| compound | space group | theory | remark | phonon-limited electron mean free path at 300 K [nm] | phonon-limited electrical resistivity at 300 K [micro-ohm cm] | observed |
|---|---|---|---|---|---|---|
| orthorhombic Fe14CoAl | #65 | phonons alone in PBEsol, with the spins held in order, at 300 K | - | 6.7 | 20.75 | - |
| monoclinic Ni5Ir | #12 | phonons alone in PBEsol, with the spins held in order, at 300 K | - | 8.7 | 14.24 | - |
| orthorhombic Sc2Fe3Ga4 | #69 | phonons alone in PBEsol, with the spins held in order, at 300 K | - | 4.6 | 41.45 | - |
| MnPd7 | Fm-3m | phonons alone in PBEsol, with the spins held in order, at 300 K | - | 18.4 | 7.29 | - |
| hexagonal MgCo2 | #194 | phonons alone in PBEsol, with the spins held in order, at 300 K | - | 20.8 | 11.45 | - |
| tetragonal FeCoNi2 | #131 | phonons alone in PBEsol, with the spins held in order, at 300 K | - | 69.8 | 2.09 | - |
| tetragonal NiPd3 | #139 | phonons alone in PBEsol, with the spins held in order, at 300 K | - | 41.9 | 4.69 | - |
| Fe3Co4 | P4/mmm | phonons alone in PBEsol, with the spins held in order, at 300 K | - | 53.4 | 2.81 | - |
| tetragonal MnIr8 | #139 | phonons alone in PBEsol, with the spins held in order, at 300 K | - | 6.5 | 11.67 | - |
| orthorhombic FeIr5 | #65 | phonons alone in PBEsol, with the spins held in order, at 300 K | - | 5.2 | 18.10 | - |
| double perovskite Sr2YIrO6 | #14 | phonons alone in PBEsol, with the spins held in order, at 300 K | - | 5.0 | 80.58 | - |
| Cr3Te4 | C2/m | phonons alone in PBEsol, with the spins held in order, at 300 K | relaxed again to a volume 8% smaller than its try's | 6.4 | 54.81 | resistivity = 1000 μΩ cm (300 K) |
| tetragonal MnNiAs | #129 | phonons alone in PBEsol, with the spins held in order, at 300 K | relaxed again to a volume 8% smaller than its try's | 3.2 | 52.21 | - |